- monoclinic MnGa15Bi8P8 (space group C2, monoclinic), (011) face: r2SCAN+rVV10 surface energy σ 0.7 J/m²
- tetragonal Ga4SnSb2Se (space group I-42m, tetragonal), (100) face: r2SCAN+rVV10 surface energy σ 0.7 J/m²
- tetragonal Gd2NiO4 (space group I4/mmm, tetragonal): r2SCAN+U+rVV10 net magnetic moment μ 0.0 μ_B/atom
- Sc5GeSe5 (space group C2/m), (010) surface: BEEF-vdW, on RPBE's structures O adsorption energy (BEEF-vdW) -0.70 eV
- Hf4NbC5 (space group R-3m): DFT-PBEsol net magnetic moment μ 0.0 μ_B/atom
- tellurantimony (antimony(III) telluride): r2SCAN+rVV10 theoretical smallest valence-to-conduction band separation at the same k-point 0.29 eV
- Ag16BiGa7Al8Se32 (space group I-4), wavelength: 800, thickness: 1000, diameter: 30, bias: 2, gap: own, bands: semilocal: a photodiode's simulation (drift-diffusion, with HSEsol's gap and AMSET on r2SCAN's bands) (remark: for evenly absorbed light, since the calculation absorbs none) bandwidth (BW) as a photodiode 1.57 GHz, J_sat 263.6 A/cm²
- τ-boride Sc2Ni21B6: DFT-r2SCAN net magnetic moment μ 0.0 μ_B/atom
- Cu3SI (space group P21): DD-r2SCANH with spin-orbit coupling DD-r²SCANH direct–fundamental gap difference Eg,dir − Eg 0.00 eV
- monoclinic Y5CuSe4 (space group C2/m, monoclinic): DFT-r2SCAN ρ_calc 5.71 g/cm^3, ΔE vs. competing phases 17 meV/atom, cohesive energy Ec 5.15 eV per atom, DOS at EF 0.37 per eV per atom
- TlThN (space group P4/nmm), (102) surface: DFT-r2SCAN surface energy σ 0.8 J/m²
- tetragonal ordered Cd0.5Zn0.5Te (space group I-42d, tetragonal), point defect B_i: r2SCAN+rVV10 binding energy of an extra boron atom to the host lattice -4.27 eV, relaxation volume Ω_rel of an interstitial boron atom 17.3 Å^3, net spin moment change of the simulation cell after inserting one boron atom 1 Bohr magnetons
- Ba5V5O14 (space group P-3m1): r2SCAN+U (remark: the magnetic order is undecided) net magnetic moment μ 0.3 μ_B/atom
- hexagonal GaHf3N2 (space group P63/mmc, hexagonal), neutral point defect V_N, N-rich: DFT-r2SCAN formation enthalpy 3.9 eV
- LaWN3 (space group R3c): QSGW minimum direct band gap (QSGW) 2.37 eV [experimental value: smallest direct gap 2.2 eV (powder)]
- monoclinic BiScO4 (space group C2/c, monoclinic): DFT-HSE06 enthalpy of formation -1.9 eV per atom
- Aurivillius-phase strontium bismuth tantalate (space group Cmc21, orthorhombic), point defect Sn_Bi: the study of a defect (r2SCAN, against HSE06's band edges) formation energy of the defect with the Fermi level at mid-gap, under growth conditions that favour it 1.04 eV
- α-PbSnF4 (space group P4/nmm), (001) surface: DD-RSH-CAM, as a correction to r2SCAN+rVV10 (remark: the crystal distorts in a learned potential) electron affinity χ calculated with DD-RSH-CAM 1.55 eV, ionisation energy of the most stable surface (DD-RSH-CAM) 7.04 eV
- monoclinic Ni3RuGe4 (space group Pm, monoclinic): DFT-r2SCAN theoretical band gap 0.0 eV
- monoclinic FeIr5 (space group C2/m, monoclinic): DFT-r2SCAN rigidity modulus 189 GPa, Young's modulus 476 GPa
- monoclinic SbS2 (space group C2/m, monoclinic), (311) face: r2SCAN+rVV10 surface energy σ 0.4 J/m²
- monoclinic Ba8Au5 (space group C2/m, monoclinic), (42-3) face: DFT-r2SCAN surface energy σ 0.4 J/m²
- Sc2Ni2Si (space group Immm), (114) surface, no spin: DFT-PBEsol surface energy σ 1.7 J/m²
- orthorhombic Sr2BiO4 (space group Pbam, orthorhombic), (130) face: DFT-r2SCAN E_vac − EF 4.5 eV
- CaWO4 (space group I41/a): DFT-HSE06 theoretical smallest valence-to-conduction band separation at the same k-point 5.83 eV, theoretical band gap with SOC 5.79 eV, ρ_calc 6.05 g/cm^3, ΔE vs. competing phases -115 meV/atom [experimental value: density 6.1 g/cm³ (scheelite, synthetic)]
- orthorhombic In5As3Se3 (space group Pmm2, orthorhombic): r2SCAN+rVV10 enthalpy of formation -0.5 eV per atom
- rhombohedral hafnium monochloride (HfCl) (space group R-3m, rhombohedral): r2SCAN+rVV10 ρ_calc 8.19 g/cm^3, ΔE vs. competing phases -128 meV/atom, cohesive energy Ec 5.53 eV per atom, DOS at EF 0.18 per eV per atom
- tetragonal MgPd5Te (space group P4/mmm, tetragonal), (113) face: DFT-r2SCAN surface energy σ 1.2 J/m²
- monoclinic Ag2SnSe3 (space group Cc, monoclinic): r2SCAN+rVV10 cell volume per atom 26 Å3/atom
- tetragonal La2SbN (space group P4/nmm, tetragonal), (001) face: DFT-r2SCAN E_vac − EF 3.6 eV
- Fe6ZnInN2 (space group Fm-3m): DFT-PBEsol net magnetic moment μ 1.0 μ_B/atom
- monoclinic Ag2BeSnSeS3 (space group Cm, monoclinic): r2SCAN+rVV10 enthalpy of formation -0.5 eV per atom